According to r2SCAN meta-GGA, wurtzite MgTe has an a of 4.573 Å and a c of 7.451 Å. Measurements on MgTe (P63mc) find a = 4.54, c = 7.395 Å.

According to HSE06@PBE, a 2D slab of MoSeTe (No. 164) (4 layers) has an electron affinity χ of 4.14 eV.

At the GGA-PBEsol level, V_Al[0] in AlAs (No. 119) (under -1% of biaxial strain in the (001) plane, 32-atom cell, Al-rich) shows an E_form of 4.04 eV.

According to PBE+D3(BJ), a 2D slab of Ga2SeTe (No. 186) (3 layers) has a cleavage energy of 0.32 J/m^2.

According to optB88-vdW, HfPtSe2Te2 (P3m1) has a density of states N(E) averaged over approximately EF ± 0.4 eV of 0.172 states/eV per atom.

According to GGA-PBE, Pb_Sb (site 2 of 2) in a sheet of Bi2SSb2SeTe4 (1 in 4) (remark: doubtful) has a work function of 5.80 eV.

According to HSE06@PBE, A-type Y2O3 (P-3m1) has a calculated energy gap of 5.90 eV. In experiments on Y2O3 (Ia-3), the band gap is 5.6 eV (approximate value).

At the PET-OMAD-S (machine-learned potential) level, GePt2Si (No. 51) shows a lowest zone-center optical phonon frequency (negative if imaginary) of 20.12 cm⁻¹.

According to DFT-LDA, Ge2SSe (010) (No. 8) (3.8 Å film) (remark: doubtful: it includes the strain energy of another functional's geometry) has a specific surface energy of 0.38 J/m^2.

According to GGA-PBE, H_i[0] in Al5GaP6 (No. 8) (36-atom cell) has a largest displacement magnitude among host-lattice atoms of 0.475 Å.

According to GGA-PBEsol, Co3IrRu (No. 8) has a density of states N(E) averaged over approximately EF ± 0.4 eV of 1.443 states/eV per atom, a spin polarization P close to the Fermi level of -4.67 % and a maximum spin magnetic moment on a single atom of 0.881 μ_B.

According to GGA-PBE, N2ScY (No. 123) has a calculated energy gap of 0.00 eV.

According to PET-OMat-S (machine-learned potential), Si_Al (site 2 of 4) in Al4C5HfZr (No. 8) (1 in 12) has a substitutional energy of -0.96 eV.

According to HSE06@PBE, SSeZn2 (11-20) (No. 156) (5.9 Å film) has a calculated energy gap of 3.45 eV.

According to GGA-PBE, the (110) surface of CsCl-type CoSi (Pm-3m) (9.8 Å film) has a density of states N(E) averaged over approximately EF ± 0.2 eV of 0.608 states/eV per atom, a spin polarization P close to the Fermi level of -2.25 % and a maximum spin magnetic moment on a single atom of 0.608 μ_B.

At the r2SCAN+rVV10 level, 1T-HfS2 (P-3m1) (remark: doubtful: it includes the strain energy of another functional's geometry) shows a formation energy of -1.88 eV/atom.

According to optB88-vdW, monoclinic NaNiO2 has a density of states N(E) averaged over approximately EF ± 0.2 eV of 0.173 states/eV per atom, a Fermi velocity averaged over the Fermi surface of 1.333 10⁵ m/s and a maximum spin magnetic moment on a single atom of 0.723 μ_B. Measurements on it find an ordered moment of 1 μB (monoclinic Jahn-Teller distorted layered structure, powder, for Ni, neutron diffraction).

According to PBE+D3(BJ), O4SiZn2 (No. 55) (remark: doubtful: it includes the strain energy of another functional's geometry) has a formation energy of -1.92 eV/atom. As measured, O4SiZn2 (R-3) has a formation enthalpy of -1636.7 kJ/mol (298 K).

At the GGA-PBE level, V_Bi[0] in rhombohedral Bi (32-atom cell) shows an average outward relaxation of the first-neighbor shell around the defect of -0.455 Å and a largest displacement magnitude among host-lattice atoms of 0.482 Å.

According to PBEsol+D3(BJ), AlCdInO4 (11-20) (No. 160) (6.7 Å film) has an ionization energy of 6.02 eV.

At the r2SCAN+rVV10 level, the (10-10) surface of delta′-NbN (P63/mmc) (10.3 Å film) shows a work function of 3.90 eV. In the lab, NbN (phase not stated) shows a work function of 3.92 eV.

According to r2SCAN meta-GGA, Ni substituting for Al in Al4As3P (P-43m) (1 in 16) has a calculated widest band gap in the vicinity of the Fermi level of 0.822 eV and a calculated ε(lowest unoccupied) − ε(highest occupied) of 0.150 eV.

According to rev-vdW-DF2, a 2D slab of hexagonal graphite (C) (2 layers) has a work function of 4.45 eV. In experiments on C (graphene, P63/mmc), the work function is 4.5 eV (monolayer, UPS).

According to Stillinger-Weber (force field), Cd2HgS2Se (No. 156) has a lowest zone-center optical phonon frequency (negative if imaginary) of 57.68 cm⁻¹.

According to DFT-LDA, zincblende GeSi (110) (11.9 Å film, hydrogen-capped) has a calculated energy gap of 0.92 eV. In experiments on Si0.5Ge0.5 (alloy, amorphous), the optical gap is 1.45 eV (film, hydrogenated a-Si,Ge:H, about 50 at.% Ge, glow discharge, Tauc plot).

At the GGA-PBE level, the (11-20) surface of GeSiCSn (R3m) (7.5 Å film) shows an electron affinity χ of 4.26 eV.

According to GGA-PBEsol, a 2D slab of SSb2SeTe (remark: doubtful) has an electron affinity χ of 4.50 eV.

According to GGA-PBEsol, the (010) surface of SnO2 (Pbca) (9.7 Å film) has a calculated energy gap of 1.70 eV. As measured, SnO2 (P42/mnm) has a band gap of 3.6 eV (n-type).

According to GGA-PBEsol, V_Si[0] (next to 4 Ge) in Ge7Si5 (No. 1) (36-atom cell) has an average outward relaxation of the first-neighbor shell around the defect of -0.357 Å and a largest displacement magnitude among host-lattice atoms of 0.547 Å.

According to AM05, Cd_Cu in CuNaSe (No. 67) (under +0.8% of biaxial strain in the (110) plane, 1 in 8) has a calculated ε(lowest unoccupied) − ε(highest occupied) of 0.000 eV.

At the HSE06@PBE level, S_i[0] in S3SeW2 (No. 156) (24-atom cell) shows a calculated widest band gap in the vicinity of the Fermi level of 0.780 eV and a calculated ε(lowest unoccupied) − ε(highest occupied) of 0.780 eV.

At the PBE+D3(BJ) level, AlGaInN3 (010) (No. 8) (9.7 Å film) shows an electron affinity χ of 4.22 eV.